According to PBEsol, orthorhombic As3LiSi2 [Imm2] has a Voigt–Reuss–Hill shear modulus of 24.76 GPa, an aggregate Young's modulus Y (VRH) of 64.51 GPa, a ν_VRH of 0.303, a polycrystalline longitudinal elastic wave velocity vl of 4.841 km s⁻¹, a transverse acoustic velocity vT in polycrystalline form of 2.574 km s⁻¹ and a θD^el of 308.8 K.
At the rMS-RPBEl level, NbVO5 [Pmn21] (remark: doubtful: it includes the strain energy of another functional's geometry) shows an E_form of -2.28 eV per atom.
According to HSE03, Al substituting for Ni (site 2 of 4) in Ni7Zn3 [C2/m] (7.14% Al) has an electronic DOS in a window of about ±0.4 eV centered on the Fermi energy of 0.303 states/eV per atom, a spin polarization near the Fermi level of -16.91 %, a total magnetization of the cell of 5.205 Bohr magnetons and a highest spin magnetic moment among all atomic sites of 0.838 Bohr magnetons.
According to r²SCAN, titanium at the tantalum position in tetragonal Mo3TaW2 [P4/mmm] (1 in 4) (remark: doubtful) has a substitution energy of -0.10 eV.
According to r2SCAN+rVV10, a neutral sulfur vacancy defect (site 1 of 5) in monoclinic Mo3ReS5Se3 [Cm] (24-atom cell) has an average outward breathing displacement of the defect's nearest neighbours of -0.016 Å.
At the r2SCAN+D3(BJ) level, trigonal Pt2Se6V [P-31m] shows an electronic DOS in a window of about ±0.4 eV centered on the Fermi energy of 0.514 states/eV per atom, a spin polarization near the Fermi level of 60.91 % and a highest spin magnetic moment among all atomic sites of 1.689 Bohr magnetons.
At the MACE-MPA-0 (machine-learned potential) level, neutral interstitial carbon in cubic PdTa3 [Pm-3n] (32-atom cell, Pd-rich) shows a defect formation energy of 0.93 eV.
At the GW (G0W0 from r2SCAN) level, tellurium at the bromine position in monoclinic C2NH8Br [P21/m] (1 in 4) shows a calculated largest gap near EF of 3.357 eV and a calculated highest occupied to lowest unoccupied eigenvalue gap of 2.735 eV.
According to PBEsol, the (101) surface of Cu2CoBr4 [I-42m] (9.9 Å film) has a total magnetic moment per atom of 0.43 μ_B/atom.
According to r²SCAN, a slab cut parallel to the (001) plane of AuBiTe (about 10 Å thick (on the ordered crystal's own axes), with As for the outermost Bi) has an electronic DOS in a window of about ±0.2 eV centered on the Fermi energy of 0.282 states/eV per atom.
At the HSE06 level, BiSbSi3S9 [P63] shows an E_form of -0.45 eV per atom.
At the OFR2 level, zinc at the palladium position in tetragonal Ca2PdPt [P4/mmm] (1 in 8) shows an electronic DOS in a window of about ±0.4 eV centered on the Fermi energy of 0.293 states/eV per atom.
At the r²SCAN level, a neutral Si vacancy (site 4 of 9) in Sn7Si9 [Cm] (48-atom cell) (remark: doubtful: a label or description may not fit the structure that was computed) shows an average outward breathing displacement of the defect's nearest neighbours of -0.456 Å.
Experimentally, BaSiN2 (Cmce) has a volume of 15.09 Å³/atom (150 K, diffraction). At the PBEsol level, BaSiN2 [I-42d] shows a cell volume per atom of 14.2 Å³ per atom.
When GaP (F-43m) is measured, the work function is 4.7 eV. At the PBEsol level, the (001) surface of rock-salt GaP [Fm-3m] (10.2 Å film) shows a WF of 4.68 eV.
At the HSE06 level, a (101)-oriented tetragonal Al3CuRu2 surface [P4/mmm] (11.4 Å film) (remark: doubtful: it includes the strain energy of another functional's geometry) shows a specific surface energy of 2.70 J/m².